Calculated properties

At the r²SCAN+D3(BJ) level, Bi1 Li1 O1 Se1 (P4/nmm) (biaxial ε∥ = -1.5%, (001) plane) shows a ΔE vs. the undeformed cell of 4.181 meV atom⁻¹ and an average in-plane stress (tensile positive) of -2.586 GPa.

According to r²SCAN+D3(BJ)-ATM, Al1 Ba1 Ga1 Te4 (P4/nbm) has an enthalpy of formation of -1.00 eV/atom.

According to DFT-HSE06, At6 Cs2 K1 Rb3 (Cm) has an enthalpy of formation of -1.76 eV/atom.

According to DFT (LDA), S1 Se2 Te1 Zn4 (Amm2) has a mean atomic volume of 22.4 Å^3/atom.

According to r²SCAN+SOC, Al1 Ba1 Ge2 In1 (P3m1) has an average DOS within approximately ±0.2 eV of the Fermi level of 0.075 states/eV per atom.

At the WC level, Cu1 Ni1 Rh1 Ti1 (Pmmm) (lattice fixed to that of HfRhNiCu) shows an average DOS within approximately ±0.2 eV of the Fermi level of 0.401 states/eV per atom, an avg. Fermi velocity vF of 2.315 10⁵ m/s and a maximum site-projected spin moment of 0.000 μB.

At the HSE06+D3(BJ) level, 2H-TaS2 (P63/mmc) shows a mean atomic volume of 18.0 Å^3/atom. In experiments on TaS2 (P63/mmc), the volume is 19.18 Å³/atom (diffraction).

At the DFT-r2SCAN level, NH4At (Imm2) (+1% biaxial strain in the (001) plane) (remark: doubtful: two programs disagree under PBEsol) shows a lowest optical-branch frequency at the BZ center (negative for an imaginary mode) of -111.7 cm^-1.